When ordered InAs$_{0.75}$Sb$_{0.25}$ [Cm, #8] is calculated with r2SCAN+rVV10 (remark: doubtful: it includes the strain energy of another functional's geometry), the heat of formation is -0.30 eV/atom.
We ran PBE+U on BaFeV2O7 [Pmn21] and found that its heat of formation is -2.43 eV/atom.
When manganese zinc sulfide (MnZnS$_{2}$) [Cm, #8] is calculated with GGA-PBE, the heat of formation is -0.72 eV/atom.
When Ga$_{6}$P$_{5}$As [P3m1, #156] is calculated with PBE+D3(BJ) (remark: doubtful: it includes the strain energy of another functional's geometry), the heat of formation is -0.37 eV/atom.
We ran PW91 on strontium hafnium tin oxide (Sr$_{2}$HfSnO$_{6}$) [P4/m, #83] (remark: doubtful: it includes the strain energy of another functional's geometry) and found that its heat of formation is -2.86 eV/atom.
Experimentally, OsSe2 (Pa-3) has a formation enthalpy of -136 kJ/mol (powder, 298 K, torsion effusion decomposition pressures). When osmium diselenide [Pa$\bar{3}$, #205] is calculated with GGA-PBE (remark: doubtful: it includes the strain energy of another functional's geometry), the heat of formation is -0.17 eV/atom.
When inverse Heusler Mn$_{2}$CoSi is calculated with RPBE (remark: doubtful), the heat of formation is -0.36 eV/atom.
We ran PBE+D3(BJ) on MgSnAs2 [R3m] and found that its heat of formation is -0.21 eV/atom.